Calculations on CuZn in P-6m2 with CHGNet 0.3.0 (machine-learned potential) yield an average volume per atom of 12.9 Å³/atom. In the lab, CuZn (Pm-3m) shows a volume of 12.77 Å³/atom (diffraction). With r²SCAN, we obtain for Al$_2$MgO$_4$ in Imma a D$_{calc}$ of 3.639 g cm⁻³, a mean nearest-neighbour distance of 1.841 Å, a unit cell dimension a of 5.650 Å, a lattice constant b of 5.715 Å, a c lattice constant of 8.040 Å and a d$_{avg}$ (Al site to first-shell neighbours) of 1.880 Å. Experiment gives Al2MgO4 (spinel) a density of 3.6 g/cm³ (polycrystal, true density of electrofused product, pores excluded). Calculations on HfCl2I2 in P2/c with HSE06+D3 yield an average volume per atom of 36.9 Å³/atom. With HSE, we obtain for NiRuMoNb in P-1 an electronic DOS in a window of about ±0.4 eV centered on the Fermi energy of 0.592 states/eV per atom. Calculations on TlSe-type KInS2 in I4/mcm with PET-OMAD-S (machine-learned potential) yield a bulk modulus of 25 GPa. Calculations on SnCu$_4$Ni in F-43m with PET-OMat-S (machine-learned potential) yield an E$_{form}$ of 0.08 eV/atom. With GGA-PBEsol, we obtain for 2H-GaAgO$_2$ an E$_{form}$ of -1.33 eV/atom. With SevenNet-0 (machine-learned potential), we obtain for FeCo$_2$ in C2/c (+2.4% axial strain along [010] at fixed cross-section) (remark: without LO-TO splitting) a top zone-centre optical mode of 247 cm-1. Calculations on Ga$_2$MgSe$_4$ in P-42m with GGA-PBEsol yield an elastic tensor component C$_{33}$ of 50.68 GPa, an elastic tensor component C$_{44}$ of 21.99 GPa, a Poisson's ratio (Hill) of 0.292, a longitudinal acoustic velocity (polycrystalline average) of 3.816 km s⁻¹, a transverse sound velocity v$_t$ of the polycrystalline aggregate of 2.069 km s⁻¹ and an elastic-constant Debye temperature T$_D$ of 235.6 K. Calculations on Ga$_4$NPAs$_2$ in P-42m with r²SCAN yield an E$_{form}$ of -0.32 eV/atom. Calculations on FeRuTiGe in F-43m (uniaxially strained by -1.5% along [001]) with HSE yield a calculated energy band gap of 1.24 eV. With r²SCAN, we obtain for La$_3$Ag$_5$MgCa$_3$ in Imm2 a longitudinal acoustic velocity (polycrystalline average) of 3.533 km s⁻¹, a transverse sound velocity v$_t$ of the polycrystalline aggregate of 1.811 km s⁻¹ and an elastic-constant Debye temperature T$_D$ of 201.3 K. Calculations on RhInNa$_2$Cl$_6$ in R3 with DD-r2SCANH yield a calculated energy band gap of 4.23 eV. Calculations on CdInGaSe2Te2 in C2 with GGA-PBEsol (remark: without LO-TO splitting) yield a top zone-centre optical mode of 235 cm-1. Calculations on Cu$_5$Si in P-62m (uniaxially strained by -2% along [11-20]) with PET-MAD-S 1.6 (machine-learned potential) yield a ΔE vs. the undeformed cell of 2.382 meV atom⁻¹ and a σ$_{uniaxial}$ (tensile > 0) of -3.247 GPa. With GGA-PBEsol, we obtain for Ta$_6$C$_5$ in C2/m an elastic-constant Debye temperature T$_D$ of 518.0 K. Calculations on Pt2BrCl5I2 in Cm with HSE06+D3(BJ) (remark: doubtful) yield an average volume per atom of 24.8 Å³/atom. Calculations on WCu$_2$Br$_6$ in R-3 with rVV10 yield a near-E$_F$ spin polarization of 100 %, an arithmetic mean of the Voigt and Reuss shear moduli of 8.98 GPa, an E$_{VRH}$ of 23.91 GPa, an elastic tensor component C$_{11}$ of 47.55 GPa, an elastic tensor component C$_{12}$ of 24.81 GPa and an elastic tensor component C$_{13}$ of 10.40 GPa. With vdW-DF-C09, we obtain for La$_2$CaTe$_3$ in P-3m1 an E$_{form}$ of -1.64 eV/atom. With MACE-MPA-0 (machine-learned potential), we obtain for CdSbS$_2$Br in C2/m an E$_{form}$ of -0.57 eV/atom. With PET-OMAD-S (machine-learned potential), we obtain for SnPb$_3$MgTe$_5$ in R3m an E$_{form}$ of -0.44 eV/atom. Calculations on AgYSe$_2$ in C2 with PET-OMAD-S (machine-learned potential) yield an arithmetic mean of the Voigt and Reuss shear moduli of 20.01 GPa, an E$_{VRH}$ of 54.06 GPa, a Poisson's ratio (Hill) of 0.351, a longitudinal acoustic velocity (polycrystalline average) of 3.761 km s⁻¹, a transverse sound velocity v$_t$ of the polycrystalline aggregate of 1.804 km s⁻¹ and an elastic-constant Debye temperature T$_D$ of 209.5 K. Calculations on AlTiC$_2$ in P-6m2 with r²SCAN yield an average volume per atom of 11.7 Å³/atom. Calculations on BePb$_2$SSe$_2$ in Imm2 with DFT-LDA yield an average volume per atom of 21.9 Å³/atom. With PET-MAD-S 1.6+D3(BJ) (machine-learned potential), we obtain for GaInSc$_2$N$_4$ in Cmmm ((100) in-plane biaxial strain of +3.6%, no out-of-plane cell relaxation) a ΔE vs. the undeformed cell of 42.63 meV atom⁻¹ and an average in-plane stress (tensile positive) of 15.72 GPa. Calculations on GaWS$_4$ in C2/m with SevenNet-0 (machine-learned potential) yield a bulk modulus of 65 GPa. Calculations on zinc-blende ZnTe ([001]–[110] shear strain: +1.5%) with GGA-PBEsol yield a ΔE vs. the undeformed cell of 0.626 meV atom⁻¹ and a shear stress component of 0.486 GPa. With r²SCAN, we obtain for ZnCoZr in Cmcm (uniaxially strained by -1.6% along [001]) (remark: without LO-TO splitting) a top zone-centre optical mode of 262 cm-1. Calculations on SnPb5SiC in I-4 with PET-OMat-S (machine-learned potential) (remark: doubtful: the cell and its end members may not have kept one structure) yield a mixing energy relative to SnPb$_5$Si$_2$ and SnPb$_5$C$_2$ in the I-4 structure of 8.120 meV atom⁻¹. With GGA-PBEsol, we obtain for In4Al3P6Bi in Cm an elastic-constant Debye temperature T$_D$ of 311.5 K. Calculations on KLiSe in Pnma with PET-OMAD-S (machine-learned potential) yield an E$_{form}$ of -1.18 eV/atom. Calculations on Ag$_3$PS$_4$ in P-43m (+1.5% isotropic strain within the (111) plane) with SOGGA11 (remark: without LO-TO splitting) yield a top zone-centre optical mode of 438 cm-1.